{"compound": "TiWMoC2", "space_group": "R3m, no. 160", "system": "neutral missing C atom (V_C) (next to 3 Mo and 3 W), 35-atom cell, from the pure elements", "method": "PBEsol", "formation energy [eV]": -0.78}
{"compound": "CoNiCu", "space_group": "P3m1, no. 156", "system": "neutral Cu-on-Co antisite (Cu_Co), 27-atom cell", "method": "LDA", "mean outward shift of the defect site's first shell of neighbours [Å]": 0.016, "largest shift of a host atom [Å]": 0.029}
{"compound": "calcite-type AlBO3", "system": "Sn-for-Al substitution (Sn_Al), 1 in 8", "method": "r²SCANh", "computed widest gap near the Fermi level [eV]": 3.775, "computed gap between filled and empty levels [eV]": 1.356, "net spin moment of the cell [μB]": 1, "largest spin moment on one atom [μB]": 0.221}
{"compound": "PbSn3O4", "space_group": "Amm2, no. 38", "method": "PBE+D3(BJ)", "formation energy [eV per atom]": -1.33}
{"compound": "Ru3Co4", "space_group": "C2/m, no. 12", "method": "PET-OMat-S (machine-learned potential)", "volume [Å³ per atom]": 12.0}
{"compound": "Li2NbBiO6 (11-20) surface", "space_group": "R-3, no. 148", "system": "5.3 Å film", "method": "PBE", "mean distance to the nearest neighbour [Å]": 1.953, "distance between the film's outermost nuclei [Å]": 4.759, "shortest distance between two atoms [Å]": 1.770}
{"compound": "AgCuIn4", "space_group": "I422, no. 97", "system": "neutral missing Cu atom (V_Cu), 24-atom cell, from the pure elements", "method": "r²SCAN", "formation energy [eV]": 0.24}
{"compound": "Cd2AsBr", "space_group": "R3m", "system": "sheet, 4 layers", "method": "PET-OMat-S+D3(BJ) (machine-learned potential)", "cleavage energy [J/m²]": 0.29}
{"compound": "MnPd2", "space_group": "Pnma, no. 62", "system": "Ti-for-Mn substitution (Ti_Mn), 1 in 8", "method": "PET-OMat-S (machine-learned potential)", "substitution energy [eV]": -1.38}
{"compound": "Ta3Mo3C4Si2", "space_group": "P-3m1, no. 164", "method": "PBEsol", "density of states within about 0.4 eV of the Fermi level [states/eV per atom]": 0.542}
{"compound": "MoSSe", "space_group": "P-3m1, no. 164", "system": "neutral native Mo interstitial (Mo_i), 24-atom cell", "method": "r²SCAN+D3(BJ)", "largest shift of a host atom [Å]": 0.042}
{"compound": "B2 MgDy", "expt.": "volume 27.13 Å³/atom (diffraction)", "method": "PBEsol", "volume [Å³ per atom]": 26.8}
{"compound": "Ca2PbO4 (010) surface", "space_group": "Pbam, no. 55", "system": "5.0 Å film", "method": "PBE+D3", "electron affinity [eV]": 3.06}
{"compound": "zinc-blende MgSe", "space_group": "F-43m", "system": "(110) surface, 8.4 Å film", "method": "PBEsol", "ionization potential [eV]": 6.33}
{"compound": "TiSnS2Te2", "space_group": "P3m1", "system": "Cl substituting for S (next to 3 Sn), 1 in 8", "method": "LDA", "density of states within about 0.4 eV of the Fermi level [states/eV per atom]": 0.489}
{"compound": "beta-Sn3N4", "space_group": "P63/m, no. 176", "system": "S-for-N substitution (S_N) (site 2 of 2), 1 in 16", "method": "PBE", "computed gap between filled and empty levels [eV]": 0.000}
{"compound": "Ti2ZrRuO8", "space_group": "Immm", "method": "rVV10", "remark": "doubtful: it includes the strain energy of another functional's geometry", "formation energy [eV per atom]": -2.79}
{"compound": "SnSi5C6", "space_group": "C2, no. 5", "system": "neutral native C interstitial (C_i), 36-atom cell, from the pure elements", "method": "PET-OMat-S (machine-learned potential)", "formation energy [eV]": 4.90}
{"compound": "MgZnO2", "space_group": "Cm, no. 8", "system": "Mn-for-Mg substitution (Mn_Mg) (site 1 of 2), 1 in 9", "method": "PBEsol", "remark": "doubtful: two programs disagree under PBEsol", "substitution energy [eV]": 2.96}
{"compound": "ThSbTe", "space_group": "P4/nmm, no. 129", "system": "Y-for-Th substitution (Y_Th), 1 in 8", "method": "MACE-MPA-0 (machine-learned potential)", "substitution energy [eV]": -0.20}
{"compound": "In3PSb2", "space_group": "Pmm2, no. 25", "method": "SevenNet-l3i5 (machine-learned potential)", "bulk modulus [GPa]": 43}
{"compound": "LaCu2Ge2", "space_group": "I4/mmm, no. 139", "system": "neutral missing La atom (V_La), 25-atom cell", "method": "PBEsol", "density of states within about 0.4 eV of the Fermi level [states/eV per atom]": 0.345}
{"compound": "PtHg4", "space_group": "Im-3m, no. 229", "system": "Mg-for-Hg substitution (Mg_Hg), 25% Mg", "method": "PBEsol", "density of states within about 0.4 eV of the Fermi level [states/eV per atom]": 0.209}
{"compound": "Ti2GeSi3 (100) surface", "space_group": "C2, no. 5", "system": "8.5 Å film", "method": "PBE", "surface energy [J/m²]": 1.66}